First-principles data

When Mg3Zn2O5 in R-3m is calculated with vdW-DF2, the mean atomic volume is 10.3 A^3/atom.
When rhombohedral As₂PbSn in R3m, No. 160 is calculated with PBEsol, the mean atomic volume is 29.6 A^3/atom.
We ran GFN1-xTB (tight binding) on BP in Fm-3m and found that its mean atomic volume is 10.6 A^3/atom. In the lab, BP (F-43m) shows a volume of 11.77 Å³/atom (diffraction).
We ran PBEsol on CuScGaC2 in P-4m2 and found that its mean atomic volume is 13.0 A^3/atom.
We ran PBE+U on orthorhombic Cu₂Eu₂P₄Ru in Ibam, No. 72 and found that its mean atomic volume is 18.1 A^3/atom.
We ran PBEsol on rhombohedral CaPbS₂ in R3̄m, No. 166 and found that its mean atomic volume is 24.2 A^3/atom.
We ran rigid-ion Morse (force field) on ilmenite-type MnSnO3 in R-3 (at 12 GPa) and found that its mean atomic volume is 11.3 A^3/atom. Experimentally, MnSnO3 (R-3) at ambient pressure has a volume of 12.02 Å³/atom (diffraction).
We ran PBE on orthorhombic BaO₂STi in Pmm2, No. 25 (-0.8% equibiaxial strain in (010)) and found that its mean atomic volume is 18.0 A^3/atom.
When Ru4Pt2NiAl7 in P4mm (at 6 GPa) is calculated with PBEsol, the mean atomic volume is 12.9 A^3/atom.
We ran PBEsol on orthorhombic Ba₂NbO₆Sc in Pmm2, No. 25 (-1.2% equibiaxial strain in (010)) and found that its mean atomic volume is 13.7 A^3/atom.
When trigonal Mo₂W in P3̄m1, No. 164 is calculated with MACE-MPA-0 (machine-learned potential), the mean atomic volume is 15.8 A^3/atom.
We ran PET-OMat-S (machine-learned potential) on monoclinic ordered Hf₀.₂₅Zr₀.₂₅Ti₀.₅O₂ in Pm, No. 6 and found that its mean atomic volume is 19.0 A^3/atom.
When cubic NaI (sodium iodide) in Fm3̄m, No. 225 is calculated with PET-OMAD-S (machine-learned potential), the mean atomic volume is 32.9 A^3/atom. When it is measured, the volume is 33.90 Å³/atom (diffraction).
When rhombohedral BaMnSe₂ in R3̄m, No. 166 (external pressure of 6 GPa) is calculated with MACE-MPA-0 (machine-learned potential), the mean atomic volume is 25.1 A^3/atom.
We ran MACE-MPA-0 (machine-learned potential) on orthorhombic Mn₂Ni₄PdPt in Pmmm, No. 47 and found that its mean atomic volume is 12.8 A^3/atom.
When hexagonal In₂Mn₉Tb in P6₃/mmc, No. 194 is calculated with PBE, the mean atomic volume is 14.9 A^3/atom.
We ran LDA on B1 zirconium(III) nitride and found that its mean atomic volume is 11.6 A^3/atom. In experiments on ZrN (Fm-3m), the volume is 11.99 Å³/atom (diffraction).
When Zn7SeSTe5 in Cm is calculated with WC, the mean atomic volume is 25.6 A^3/atom.
We ran LDA on trigonal ordered AlP₀.₂₅As₀.₂₅Sb₀.₅ in P3m1, No. 156 and found that its mean atomic volume is 24.9 A^3/atom.
When Pb2ZrHfO6 in P4mm is calculated with SevenNet-0 (machine-learned potential), the mean atomic volume is 14.9 A^3/atom.
We ran r2SCAN+rVV10 on AlVO3 in Pm-3m and found that its mean atomic volume is 9.2 A^3/atom.
When tetragonal Nb₂O₆PbSr in P4/mmm, No. 123 is calculated with SevenNet-l3i5 (machine-learned potential), the mean atomic volume is 13.8 A^3/atom.
We ran vdW-DF-C09 on hexagonal MoS₄Sn in P6̄m2, No. 187 (+1.2% equibiaxial strain in (0001)) and found that its mean atomic volume is 19.9 A^3/atom.
When L12 HfRh₃ (-2.4% equibiaxial strain in (001)) is calculated with r2SCAN+SOC, the mean atomic volume is 14.6 A^3/atom. When unstrained HfRh3 (Pm-3m) is measured, the volume is 14.96 Å³/atom (diffraction).
When tetragonal ordered Ba₀.₅Sr₀.₅TiO₃ in P4mm, No. 99 (+0.8% equibiaxial strain in (001)) is calculated with PET-MAD-S 1.6+D3(BJ) (machine-learned potential), the mean atomic volume is 12.4 A^3/atom.
We ran PBEsol on CSi7 in Cm and found that its mean atomic volume is 17.2 A^3/atom.
When Ga4TeSe3 in P3m1 is calculated with rVV10, the mean atomic volume is 27.2 A^3/atom.
We ran MACE-MPA-0 (machine-learned potential) on orthorhombic Co₃Fe₂Ni₃ in Pmc2₁, No. 26 and found that its mean atomic volume is 11.2 A^3/atom.
When RbBaMnO3 in Cmce is calculated with PBE+U, the mean atomic volume is 19.2 A^3/atom.
When rhombohedral ordered PbHf₀.₅Ti₀.₅O₃ in R3m, No. 160 is calculated with PBEsol, the mean atomic volume is 13.2 A^3/atom.
We ran MACE-MPA-0 (machine-learned potential) on Li4TiS4 in I-42m and found that its mean atomic volume is 21.3 A^3/atom.
When orthorhombic HfO₆Si₂ in C222, No. 21 (-1.6% equibiaxial strain in (100)) is calculated with PBE, the mean atomic volume is 17.2 A^3/atom.